Formula & Symmetry & System & Method & Remark & Result & observed \\
\hline
CrMnTe2 & P-3m1 & - & PBEsol & - & density 7.214 g/cm³; mean distance to the nearest neighbour 2.756 Å; lattice constant a 4.079 Å; lattice constant c 5.786 Å; mean distance from the Mn site to its 8 nearest neighbours 2.808 Å & - \\
BiAsS4 & I41/a & - & SevenNet-l3i5 (machine-learned potential) & - & bulk modulus 47 GPa & - \\
MnGeSeTe & R3m & - & PBEsol & not the ground state & volume 22.2 Å³ per atom & - \\
MgO & Fm-3m & +3% uniaxial strain along [111], other dimensions held & rigid-ion Morse (force field) & - & energy relative to the unstrained cell 8.031 meV/atom; uniaxial stress, positive in tension 8.881 GPa & - \\
Zr$_{2}$N$_{2}$O & I4/mmm & - & PBE & - & density 4.188 g/cm³; mean distance to the nearest neighbour 2.048 Å; lattice constant a 4.027 Å; lattice constant c 11.08 Å; mean distance from the Zr site to its 4 nearest neighbours 2.117 Å & - \\
cubic perovskite CdRbF$_{3}$ & - & +2.25% [001]/[110] shear strain & TPSS & - & mean electron mass 0.44 electron masses & - \\
B33 ZrCu & - & - & PBEsol & - & volume 16.9 Å³ per atom & - \\
PbGe$_{2}$SnTe$_{5}$ & P3m1 & P3m1 configuration, 40% heteroatomic pairs & rev-vdW-DF2 & - & calculated band gap 0.00 eV & - \\
Mn$_{7}$TlO$_{12}$ & Im$\bar{3}$ & - & PBE+U & - & lattice constant a 7.548 Å & - \\
GeHf5N8 & I-4 & - & PET-OMat-S (machine-learned potential) & - & bulk modulus 107 GPa & - \\
willemite-II Si$_{3}$N$_{4}$ & - & +2% (001) biaxial strain & GFN1-xTB (tight binding) & doubtful & hole mass (harmonic mean over directions) 2.469 m_e & - \\
Ta$_{2}$O$_{5}$ & Pmm2 & - & PBE & doubtful: it includes the strain energy of another functional's geometry & energy of formation -2.79 eV per atom & Ta2O5 (β): formation enthalpy -489 kcal/mol (powder, 298.15 K, combustion bomb calorimetry) \\
W$_{2}$Ta$_{2}$Se$_{5}$Te$_{3}$ & P3m1 & - & LDA & doubtful: it includes the strain energy of another functional's geometry & energy of formation -0.48 eV per atom & - \\
FePt & R$\bar{3}$m & - & PBE & - & density of states within about 0.2 eV of the Fermi level 0.812 states/eV per atom; mean Fermi velocity 4.263 10⁵ m/s; spin polarisation near the Fermi level -54.39 %; largest spin moment on one atom 2.933 μB & FePt (chemically ordered): ordered moment 2.8 μB (for Fe, neutron diffraction) \\
TiTaS$_{2}$Se$_{2}$ & C2/m & -1.5% (100) biaxial strain & PBE+D3(BJ) & - & lattice constant a 13.13 Å; lattice constant b 3.349 Å; lattice constant c 5.807 Å; density 6.495 g/cm³; mean distance to the nearest neighbour 2.464 Å; shortest distance from Ta to its first shell of neighbours 2.452 Å & - \\
high cristobalite (SiO$_{2}$) & - & - & PBE & - & volume 17.3 Å³ per atom & volume 15.04 Å³/atom (diffraction) \\
AuO$_{2}$ & Fd$\bar{3}$m & - & MACE-MPA-0 (machine-learned potential) & - & shear modulus (Hill average) 31.13 GPa; Young's modulus (Hill average) 84.51 GPa; elastic constant C11 122.7 GPa; elastic constant C12 86.94 GPa; elastic constant C44 45.08 GPa; Poisson's ratio (Hill average) 0.357 & - \\
Zn$_{2}$MgO$_{3}$ & Cm & Cm configuration, 39% heteroatomic pairs & rVV10 & doubtful: it includes the strain energy of another functional's geometry & energy of formation -1.99 eV per atom & - \\
kieserite-type MgH$_{2}$SeO$_{5}$ & C2/c & - & SevenNet-l3i5 (machine-learned potential) & without LO-TO splitting & top optical phonon 3128 cm⁻¹ & - \\
TiMoC$_{2}$ & P$\bar{6}$m2 & - & PBEsol & - & lowest optical phonon at the zone centre (negative if imaginary) 287.5 cm⁻¹ & - \\
LiNaTe & P4/nmm & - & PBEsol & - & calculated band gap 2.17 eV & - \\
Mn$_{2}$SeTe & P3m1 & - & PBE & not the ground state & volume 29.1 Å³ per atom & - \\
Sc$_{2}$O$_{2}$S & P6$_{3}$/mmc & [1$\bar{1}$00] axis strained uniaxially by +1.5% & PBEsol & - & lowest optical phonon at the zone centre (negative if imaginary) 97.25 cm⁻¹; mean electronic relative permittivity 6.455; long-wavelength refractive index (mean over directions) 2.541 & - \\
Cr4N3 & I4/mmm & - & PET-OMat-S (machine-learned potential) & - & elastic constant C44 81.34 GPa; Poisson's ratio (Hill average) 0.209; longitudinal speed of sound in a polycrystal 6.916 km/s; transverse speed of sound in a polycrystal 4.192 km/s; elastic Debye temperature 658.9 K & - \\
Os$_{2}$P$_{2}$NCl & Pc & [010] axis strained uniaxially by -0.75% & rev-vdW-DF2 & - & calculated band gap 0.18 eV & - \\
Bi$_{2}$Ag & P6/mmm & - & PET-OMAD-S (machine-learned potential) & - & volume 27.1 Å³ per atom & - \\
In & I4/mmm & - & PET-OMat-S (machine-learned potential) & - & volume 27.5 Å³ per atom & volume 26.02 Å³/atom (diffraction) \\
HfGeO$_{4}$ & I$\bar{4}$m2 & - & AM05 & - & hole mass (harmonic mean over directions) 3.711 m_e; shear modulus (Hill average) 61.30 GPa; Young's modulus (Hill average) 166.0 GPa; elastic constant C11 335.6 GPa; elastic constant C12 102.5 GPa; elastic constant C13 141.7 GPa & - \\
Cs & Im-3m & - & rSCAN & - & calculated band gap 0.00 eV & band gap 0 eV (bcc, a metal, no gap) \\
TaSi$_{5}$C$_{5}$Sn & P3 & +3% strain along [11$\bar{2}$0], no Poisson relaxation & PET-OMat-S (machine-learned potential) & - & energy relative to the unstrained cell 9.526 meV/atom; uniaxial stress, positive in tension 8.053 GPa & - \\
Sn3Ge3As8 & R3 & - & r2SCAN & - & volume 25.4 Å³ per atom & - \\
MoW$_{2}$O$_{9}$ & Cmmm & - & revPBE & doubtful: it includes the strain energy of another functional's geometry & energy of formation -1.88 eV per atom & - \\